DFT results

Task: estimate the HISS result for L12 TiPd3 (space group Pm-3m) (remark: without LO-TO splitting).
Answer: highest phonon wavenumber at q = 0 (without LO–TO splitting) 224 1/cm

Q: What does GGA-PBEsol give for AlCsSeS (space group Ama2) (uniaxial strain ε = -0.5% along [001]) (remark: without LO-TO splitting)?
A: The highest phonon wavenumber at q = 0 (without LO–TO splitting) is 493 1/cm.

Q: What does GGA-PBEsol give for cesium zirconium chloride (space group P-3m1) (uniaxial strain ε = +1% along [1-100]) (remark: without LO-TO splitting)?
A: The highest phonon wavenumber at q = 0 (without LO–TO splitting) is 317 1/cm.

Task: estimate the PET-MAD-S 1.6 (machine-learned potential) result for Sn5GeSi4C2 (space group Cm) (under biaxial strain of +2% in the (001) plane) (remark: without LO-TO splitting).
Answer: highest phonon wavenumber at q = 0 (without LO–TO splitting) 764 1/cm

Task: estimate the MACE-MPA-0 (machine-learned potential) result for IrCuAl4 (space group C2/m) (remark: without LO-TO splitting).
Answer: highest phonon wavenumber at q = 0 (without LO–TO splitting) 375 1/cm

Q: What does EAM (force field) give for Ag4Au3 (space group Immm) (uniaxial strain ε = +1.2% along [010]) (remark: without LO-TO splitting)?
A: The highest phonon wavenumber at q = 0 (without LO–TO splitting) is 164 1/cm.

Q: What does r²SCAN+D3(BJ) give for InSb3Se2Te4 (space group R3m) (remark: without LO-TO splitting)?
A: The highest phonon wavenumber at q = 0 (without LO–TO splitting) is 186 1/cm.

Q: What does GGA-PBEsol give for Li2TeF6 (space group P-31m) (remark: without LO-TO splitting)?
A: The highest phonon wavenumber at q = 0 (without LO–TO splitting) is 511 1/cm.

Task: estimate the Stillinger-Weber (force field) result for zinc-blende mercury telluride (under biaxial strain of -3% in the (001) plane) (remark: without LO-TO splitting).
Answer: highest phonon wavenumber at q = 0 (without LO–TO splitting) 175 1/cm
Experiment gives HgTe (zinc blende, F-43m) a highest zone-centre phonon of 116 cm⁻¹ (film, 1.5 K, resonant Raman scattering).

Task: estimate the MACE-MPA-0 (machine-learned potential) result for Al4NbLa (space group F-43m) (keeping the ScNbAl4 lattice) (remark: without LO-TO splitting).
Answer: highest phonon wavenumber at q = 0 (without LO–TO splitting) 531 1/cm

Task: estimate the HISS result for Al2ZnW (space group I-4m2) (external pressure of 10 GPa) (remark: without LO-TO splitting).
Answer: highest phonon wavenumber at q = 0 (without LO–TO splitting) 403 1/cm

Task: estimate the rVV10 result for GeSe2 (space group P63mc) (-4.5% biaxial strain in the (0001) plane, other dimensions held) (remark: doubtful: it relaxed to a cell whose proportions differ from the given one's by over 8%; without LO-TO splitting).
Answer: highest phonon wavenumber at q = 0 (without LO–TO splitting) 262 1/cm

Q: What does r2SCAN meta-GGA give for HgCd2Te3 (space group Pmn21) (remark: without LO-TO splitting)?
A: The highest phonon wavenumber at q = 0 (without LO–TO splitting) is 150 1/cm.

Task: estimate the MACE-MPA-0 (machine-learned potential) result for copper germanium sulfide (space group Imm2) (remark: without LO-TO splitting).
Answer: highest phonon wavenumber at q = 0 (without LO–TO splitting) 353 1/cm

Q: What does PET-OMat-S (machine-learned potential) give for Sn2CdPbSe4 (space group C2/m) (remark: without LO-TO splitting)?
A: The highest phonon wavenumber at q = 0 (without LO–TO splitting) is 143 1/cm.

Q: What does SOGGA11 give for wurtzite BP (space group P63mc) (-1.2% uniaxial strain along [0001]) (remark: without LO-TO splitting)?
A: The highest phonon wavenumber at q = 0 (without LO–TO splitting) is 810 1/cm.
Experiment gives unstrained BP (zinc blende, F-43m) a highest zone-centre phonon of 794 cm⁻¹ (300 K, Raman scattering).

Q: What does r2SCAN meta-GGA give for 2H-CuYO2 (space group P63/mmc) (under biaxial strain of +1% in the (0001) plane) (remark: without LO-TO splitting)?
A: The highest phonon wavenumber at q = 0 (without LO–TO splitting) is 732 1/cm.

Q: What does r²SCAN+D3(BJ) give for RhO2F6 (space group P-1) (external pressure of 8 GPa) (remark: without LO-TO splitting)?
A: The highest phonon wavenumber at q = 0 (without LO–TO splitting) is 1701 1/cm.

Task: estimate the r2SCAN meta-GGA result for In4NPAs2 (space group P3m1) (under biaxial strain of +3% in the (10-10) plane) (remark: without LO-TO splitting).
Answer: highest phonon wavenumber at q = 0 (without LO–TO splitting) 478 1/cm

Task: estimate the DFT-LDA result for RbCsO2 (space group Imm2) (remark: without LO-TO splitting).
Answer: highest phonon wavenumber at q = 0 (without LO–TO splitting) 856 1/cm

Q: What does r2SCAN meta-GGA give for Ga4InP5 (space group R3m) (remark: without LO-TO splitting)?
A: The highest phonon wavenumber at q = 0 (without LO–TO splitting) is 389 1/cm.

Task: estimate the r2SCAN meta-GGA result for Mg2Cd2HgTe5 (space group Imm2) (-1.6% biaxial strain in the (100) plane) (remark: without LO-TO splitting).
Answer: highest phonon wavenumber at q = 0 (without LO–TO splitting) 260 1/cm

Task: estimate the PET-OMat-S (machine-learned potential) result for TbNaO2 (space group I41/amd) (under biaxial strain of +0.5% in the (001) plane) (remark: without LO-TO splitting).
Answer: highest phonon wavenumber at q = 0 (without LO–TO splitting) 408 1/cm

Q: What does PET-OMAD-S (machine-learned potential) give for TiVGe4 (space group C2/m) (remark: without LO-TO splitting)?
A: The highest phonon wavenumber at q = 0 (without LO–TO splitting) is 264 1/cm.

Task: estimate the PET-OMAD-S (machine-learned potential) result for ScMgS2 (space group R-3m) (remark: without LO-TO splitting).
Answer: highest phonon wavenumber at q = 0 (without LO–TO splitting) 313 1/cm

Q: What does r2SCAN meta-GGA give for CdBe7S5Se3 (space group P3m1) (remark: without LO-TO splitting)?
A: The highest phonon wavenumber at q = 0 (without LO–TO splitting) is 637 1/cm.

Q: What does GFN1-xTB (tight binding) give for Ga7NP6 (space group I-4m2) (remark: without LO-TO splitting)?
A: The highest phonon wavenumber at q = 0 (without LO–TO splitting) is 381 1/cm.

Task: estimate the HSE06 hybrid DFT result for In2Ag3Au (space group Pm) (remark: without LO-TO splitting).
Answer: highest phonon wavenumber at q = 0 (without LO–TO splitting) 148 1/cm

Task: estimate the PET-OMAD-S (machine-learned potential) result for InIrOsTi (space group F-43m) (remark: without LO-TO splitting).
Answer: highest phonon wavenumber at q = 0 (without LO–TO splitting) 216 1/cm

Task: estimate the GGA-PBEsol result for PdCo3C (space group Pm-3m) (remark: without LO-TO splitting).
Answer: highest phonon wavenumber at q = 0 (without LO–TO splitting) 573 1/cm

Q: What does HSE06 hybrid DFT give for Mn2LaSi2 (space group I4/mmm) (remark: doubtful; without LO-TO splitting)?
A: The highest phonon wavenumber at q = 0 (without LO–TO splitting) is 354 1/cm.

Q: What does HSE06 hybrid DFT give for Cu4Si (space group I4/m) (+2.25% axial strain along [001] at fixed cross-section) (remark: without LO-TO splitting)?
A: The highest phonon wavenumber at q = 0 (without LO–TO splitting) is 256 1/cm.